DFT results

* CaLaNi2S6 (Fm-3m): DFT-PBE density of states within about 0.2 eV of the Fermi level 0.671 states/eV per atom
* anatase TiO₂ (I4₁/amd, #141), biaxially strained by -1.2% in the (001) plane: PET-OMAD-S (machine-learned potential) volume 11.2 Å³/atom; vs lab value: unstrained TiO2 (I41/amd): volume 11.36 Å³/atom (diffraction)
* tetragonal Sc₂AlN₃ (I-4m2, #119): PBEsol0 calculated smallest direct gap 4.281 eV
* HgZnSSe (Pmm2): DFT-HSE06 calculated smallest direct gap 1.150 eV